At the GFN1-xTB (tight binding) level, Si3Ge5 [Pmm2, No. 25] (biaxial ε∥ = -1.5%, (100) plane) shows an atomic volume of 23 A^3/atom.
Measurements on unstrained MgF2 (P42/mnm) find a band gap of 12.0 eV. According to HSE06, rutile magnesium fluoride [P42/mnm, No. 136] (at the lattice parameters of CoF2) has a theoretical band-gap energy of 9.1 eV.
In the lab, unstrained CdGa2Se4 (I-4) shows a smallest direct gap of 2.43 eV (direct, optical absorption). At the HSE06@PBE level, defect chalcopyrite CdGa2Se4 [I-4] (+2% biaxial strain in the (110) plane, other dimensions held) shows a theoretical direct band gap of 2.111 eV.
According to PBE, rhodochrosite (manganese carbonate) (biaxial ε∥ = -2%, (0001) plane) has a theoretical band-gap energy of 2.4 eV.
At the PBEsol level, FeCo3 [P4/mmm, No. 123] shows a magnetization M of 1.8 Bohr magnetons per atom.
According to PBEsol, a freestanding sheet of TiSnSe4 (biaxial strain ε∥ = -1.5%) has a lowest Γ-point phonon frequency excluding acoustic modes (imaginary reported as negative) of 23.09 1/cm.
At the MACE-MPA-0 (machine-learned potential) level, Ga3Sn [Cm, No. 8] shows an enthalpy of formation of 0.0 eV per atom.
At the PBE level, NbMoTe3 [P21/m, No. 11] (at the lattice parameters of NbMoSe3) shows a mean NN distance of 2.636 Å and a mean first-shell distance at the Te site of 2.702 Å.
According to rev-vdW-DF2, CdI2-type platinum diselenide (biaxial ε∥ = -3%, (0001) plane) has a lowest Γ-point phonon frequency excluding acoustic modes (imaginary reported as negative) of 170.5 1/cm.
In experiments on WSSe (Janus 2H-type monolayer, P3m1), the highest zone-centre phonon is 423 cm⁻¹ (monolayer, 10 K, Raman). At the GFN1-xTB (tight binding) level, WSSe [R3m, No. 160] (remark: without LO-TO splitting) shows an ω_max(Γ) of 418 1/cm.
According to PBEsol, InGa4P4Sb [R3m, No. 160] (+1% uniaxial strain parallel to [0001]) has a theoretical band-gap energy of 0.0 eV.
According to PET-MAD-S 1.6 (machine-learned potential), Cu2AuAl [F-43m, No. 216] has an enthalpy of formation of -0.2 eV per atom.
At the PBEsol level, calcite-type gallium borate shows a theoretical direct band gap of 4.164 eV.
According to MACE-MPA-0 (machine-learned potential), PtCoOSe [R3m, No. 160] (remark: doubtful: it relaxed to a cell whose proportions differ from the given one's by over 8%) has an atomic volume of 15 A^3/atom.
At the PBEsol level, MgO (magnesium oxide) (biaxial ε∥ = +1.6%, (001) plane) shows a CBM effective mass of 0.34 m0.
In the lab, C (diamond, Fd-3m) shows a shear modulus of 530 GPa, a Young's modulus of 1000 GPa (type IIa), a Poisson's ratio of 0.07 (indenter) and a Knoop hardness of 7000 kgf/mm² (natural). At the WC level, C [Ia-3] shows an arithmetic mean of the Voigt and Reuss shear moduli of 525.1 GPa, a Hill-averaged Young's modulus of 1097 GPa, an energy difference ΔE with respect to the P63/mmc phase of 670.2 meV atom⁻¹, an isotropic Poisson ratio (VRH) of 0.045 and a Vickers hardness HV from an empirical formula of 79.29 GPa.